Formula	Symmetry	Case	Functional	Volume [Å³/atom]	experimental value
ZnSiO3	Imm2	-3% uniaxial strain along [010]	DFT-PBE	8.9	unstrained ZnSiO3 (C2/c): volume = 11.05 Å³/atom (diffraction)
AlGa5P6	Cm	-	DFT-PBEsol	20.2	-
NbZrHf2O8	Pmm2	+2% uniaxial strain along [100]	DFT-PBEsol	10.8	-
CdMg3O4	Pm-3m	+2% biaxial strain in the (001) plane	DFT-PBE	11.2	-
TlFe3Te3	P63/m	+2% uniaxial strain along [0001]	PET-OMat-S (machine-learned potential)	24.5	unstrained TlFe3Te3 (P63/m): volume = 22.84 Å³/atom (diffraction)
zinc-blende GeC	F-43m	-	DFT-r2SCAN	11.9	-
TiSn2Ba3O9	P4/mmm	-0.8% biaxial strain in the (100) plane	DFT-PBEsol	13.4	-
TeSe	P3221	-	r2SCAN+rVV10	30.3	-
Mo4AlZrN6	P-3m1	-	DFT-PBE	10.2	-
SnCs2I6	Fm-3m	-	DFT-r2SCAN	46.1	volume = 43.67 Å³/atom (293 K, diffraction)
Mg4AgNi3	Cmmm	-	DFT-PBE	15.3	-
V2Sr3O5Br2	I4/mmm	-	DFT-PBEsol	16.4	-